We ran DFT (r2SCAN) on URuB (space group Pnma) and found that its largest atom-resolved magnetic moment is 0.90 μB, its μ$_{0M}$ is 0.00 T, its magnitude of the spin polarisation of the Fermi-level density of states is 0.0 % and its FM stabilisation energy against the most favourable competing order is -5 meV per magnetic atom. We ran G0W0 with spin-orbit coupling on weberite-type Na$_2$Te$_2$O$_7$ and found that its theoretical E$_{gap}$ is 3.47 eV. We ran DFT (r2SCAN) on GeF$_4$ (space group I4/mmm) (no spin) and found that its V/N is 11.8 A^3/atom. When GeF4 (I-43m) is measured, the volume is 16.50 Å³/atom (diffraction). We ran DFT (r2SCAN) on Hf6Ti7B16 (space group Imm2) and found that its formation energy is -0.91 eV atom⁻¹. When Ni$_3$GeTe$_2$ (space group P6$_3$/mmc) is calculated with DFT-PBE, the calculated density is 7.26 g/cm³, the energy relative to competing phases is -2 meV per atom, the E$_{coh}$ is 4.07 eV atom⁻¹ and the N(E$_F$) is 0.61 per eV per atom. Measurements on it find a density of 7.89 g/cm³ (hexagonal, X-ray density). We ran DFT-PBE on rhombohedral KNbO$_3$ (space group R3m) and found that its calculated density is 4.45 g/cm³ and its E$_{coh}$ is 5.97 eV atom⁻¹. As measured, KNbO3 (distorted perovskite, Amm2) has a density of 4.62 g/cm³. When AgCuF$_3$ (space group P$\bar{1}$) is calculated with DFT (r2SCAN), the largest atom-resolved magnetic moment is 0.74 μB, the μ$_{0M}$ is 0.00 T and the FM stabilisation energy against the most favourable competing order is -29 meV per magnetic atom. When LaNi$_4$Al (space group Cmmm) is calculated with DFT (r2SCAN), the V/N is 14.6 A^3/atom. When Sr$_8$LaRh (space group R$\bar{3}$m) is calculated with DFT (r2SCAN), the calculated density is 3.02 g/cm³ and the E$_{coh}$ is 2.50 eV atom⁻¹. When Li$_4$TiS$_4$ (space group Cmcm) is calculated with hybrid DFT (HSE06), the theoretical E$_{gap}$ is 3.30 eV. We ran r2SCANh on K$_3$ZnPH$_2$ (space group Cm) and found that its theoretical E$_{gap}$ is 1.89 eV. When C14 HfFe$_2$ is calculated with DFT (r2SCAN), the net magnetic moment μ is 1.23 μ_B/atom. In the lab, HfFe2 (Fd-3m) shows a saturation moment per atom of 1.12 μB (4.2 K, saturation magnetization). When Cu$_2$AlBS$_4$ (space group Pc) is calculated with DFT (r2SCAN), the formation energy is -0.70 eV atom⁻¹. We ran DFT-PBEsol on Sm$_3$PbC (space group Pm$\bar{3}$m) and found that its ΔE(f → empty bands) in the Hubbard-I limit is 5.3 eV. When Cs2KRhF6 (space group Fm-3m) is calculated with DFT-PBEsol, the PBEsol (∂P/∂T)_V at 300 K is 3.26 MPa/K. When K$_2$CuFeO$_4$ (space group R$\bar{3}$m) is calculated with r2SCAN+U, the theoretical min. direct gap is 1.07 eV. We ran r2SCAN+rVV10 on BiSbS3 (space group Pnma) and found that its theoretical E$_{gap}$ is 1.34 eV. We ran r2SCAN+rVV10 on TlMnF$_4$ (space group C2/c) (remark: the magnetic order is undecided) and found that its largest atom-resolved magnetic moment is 3.24 μB, its μ$_{0M}$ is 0.53 T and its FM stabilisation energy against the most favourable competing order is 0.0 meV per magnetic atom. In the lab, TlMnF4 (phase not stated) shows an ordered moment of 3.13 μB (for Mn, 1.34 K, neutron powder diffraction). We ran r2SCAN+rVV10 on SeO2 (space group Pmc21) and found that its calculated density is 3.96 g/cm³, its energy relative to competing phases is 51 meV per atom and its E$_{coh}$ is 3.50 eV atom⁻¹. Experimentally, SeO2 (downeyite, P42/mbc) has a density of 4.15 g/cm³. When Ba$_2$FeOsO$_6$ (space group P6$_3$mc) is calculated with DFT (r2SCAN), the theoretical min. direct gap is 1.31 eV. We ran DFT (r2SCAN) on arsenopyrite-type FeSbS and found that its V/N is 16.4 A^3/atom. Measurements on it find a volume of 16.63 Å³/atom (diffraction). When ordered Ba0.5Sr0.5HfO3 (space group No. 44) is calculated with DFT (r2SCAN), the V/N is 14.2 A^3/atom. We ran DFT (r2SCAN) on Fe$_2$Ga$_2$S$_5$ (space group R$\bar{3}$m) and found that its largest atom-resolved magnetic moment is 3.37 μB, its μ$_{0M}$ is 0.00 T and its FM stabilisation energy against the most favourable competing order is -155 meV per magnetic atom. We ran r2SCAN+U on KMn$_4$NCl$_6$ (space group Pma2) and found that its formation energy is -1.45 eV atom⁻¹.